Calculated properties

Q: What does PBEsol give for Nb2SiAs (space group P63/mmc)?
A: The bulk modulus K is 164 GPa.

Q: What does r²SCAN give for Nb₂RuCu (space group I4/mmm, No. 139)?
A: The bulk modulus K is 211 GPa.

Q: What does PBEsol give for L12 ScAl3 (space group Pm-3m) (at 20 GPa)?
A: The bulk modulus K is 166 GPa.
When ScAl3 (L1_2, Pm-3m) at ambient pressure is measured, the bulk modulus is 99 GPa (298 K).

Task: estimate the PBEsol result for rock-salt CaTe (space group Fm-3m) (-2% biaxial strain in the (111) plane).
Answer: bulk modulus K 45 GPa
In the lab, unstrained CaTe (Fm-3m) shows a bulk modulus of 42 GPa (powder).

Q: What does PET-OMAD-S (machine-learned potential) give for WAl₅ (space group P6₃22, No. 182)?
A: The bulk modulus K is 141 GPa.

Task: estimate the PET-OMAD-S (machine-learned potential) result for Sc₆InSnC₂ (space group Fm-3m, No. 225).
Answer: bulk modulus K 102 GPa

Q: What does PBEsol give for B2 YIn (space group Pm-3m, No. 221)?
A: The bulk modulus K is 64 GPa.

Task: estimate the PBEsol result for GaBAs₂ (space group P-4m2, No. 115).
Answer: bulk modulus K 97 GPa

Q: What does PBE give for AlBAs2 (space group P-4m2)?
A: The bulk modulus K is 89 GPa.

Task: estimate the PBEsol result for AlBNP (space group P3m1, No. 156).
Answer: bulk modulus K 171 GPa

Task: estimate the PBEsol result for SrNi₂Ge₂ (space group I4/mmm, No. 139).
Answer: bulk modulus K 81 GPa

Task: estimate the PBEsol result for Mg2STe (space group P-4m2).
Answer: bulk modulus K 45 GPa

Q: What does PBEsol give for AlBN2 (space group P3m1)?
A: The bulk modulus K is 252 GPa.

Q: What does PET-OMAD-S (machine-learned potential) give for AgMo3 (space group P4/mmm)?
A: The bulk modulus K is 199 GPa.

Q: What does PBEsol give for ordered Mg₀.₅Zn₀.₅O (space group P3m1, No. 156) (biaxial ε∥ = -1.5%, (0001) plane)?
A: The bulk modulus K is 141 GPa.

Q: What does PET-OMAD-S (machine-learned potential) give for TiRuNiSi₂ (space group I-4m2, No. 119)?
A: The bulk modulus K is 181 GPa.

Q: What does PET-OMAD-S (machine-learned potential) give for SrCd₂P₂ (space group C2/m, No. 12)?
A: The bulk modulus K is 61 GPa.

Task: estimate the PBEsol result for BeCdSSe (space group P3m1) (-2.25% biaxial strain in the (0001) plane).
Answer: bulk modulus K 70 GPa

Task: estimate the PBEsol result for ZrHfC (space group R3m).
Answer: bulk modulus K 137 GPa

Q: What does PBEsol give for ordered Sc₀.₅In₀.₅N (space group P4/mmm, No. 123)?
A: The bulk modulus K is 195 GPa.

Q: What does PBEsol give for Ni₂Ga₃ (space group P-3m1, No. 164)?
A: The bulk modulus K is 144 GPa.

Q: What does PET-OMAD-S (machine-learned potential) give for Be₅Co (space group F-43m, No. 216)?
A: The bulk modulus K is 145 GPa.

Task: estimate the PBEsol result for L12 LuAl₃ (space group Pm-3m, No. 221).
Answer: bulk modulus K 87 GPa

Task: estimate the PBEsol result for ScAu₂ (space group I4/mmm, No. 139).
Answer: bulk modulus K 139 GPa

Task: estimate the PET-OMAD-S (machine-learned potential) result for NaYS₂ (space group R-3m, No. 166) (at 1 gigapascals).
Answer: bulk modulus K 55 GPa

Q: What does PBEsol give for CuAl₃ (space group P4/mmm, No. 123)?
A: The bulk modulus K is 98 GPa.

Task: estimate the PBEsol result for anti-NiAs-type NbN.
Answer: bulk modulus K 343 GPa
Experimentally, NbN (hexagonal epsilon, P63/mmc) has a bulk modulus of 373 GPa (ceramic, 300 K, ultrasonic measurements).

Q: What does r²SCAN give for Nb₂CSi (space group P-6m2, No. 187)?
A: The bulk modulus K is 210 GPa.

Q: What does PET-OMAD-S (machine-learned potential) give for Li₂MgAg₃ (space group P-3m1, No. 164)?
A: The bulk modulus K is 54 GPa.

Q: What does PBEsol give for SrGaSiH (space group P3m1, No. 156) (biaxial ε∥ = +2.4%, (0001) plane)?
A: The bulk modulus K is 47 GPa.

Task: estimate the PBEsol result for ordered Ta₀.₅Nb₀.₅Mo (space group Fm-3m, No. 225) (lattice parameters set to TaWMo₂ values).
Answer: bulk modulus K 267 GPa

Task: estimate the r²SCAN result for CoCuAl₃ (space group P3m1, No. 156).
Answer: bulk modulus K 136 GPa